DFT results

## tetragonal Hf<sub>2</sub>Ge (No. 140)
LDA results
electronic DOS in a window of about ±0.2 eV centered on the Fermi energy: 0.401 states/eV per atom

## cotunnite (PbCl<sub>2</sub>) (No. 62)
rev-vdW-DF2 results
computed band-gap energy: 3.79 eV
lab value: band gap 4.86 eV (probably a direct gap, at an unstated temperature, from optical spectra, on microcrystals embedded in NaCl)

## trigonal CoAu<sub>4</sub>Cu<sub>5</sub> (No. 156)
r²SCAN results
net magnetization: 0.20 μB per atom

## triclinic C<sub>36</sub>H<sub>30</sub>N<sub>4</sub> (No. 2)
rVV10 results
volume per atom: 9.5 Å³ per atom
lab value: volume 10.29 Å³/atom (296 K, diffraction)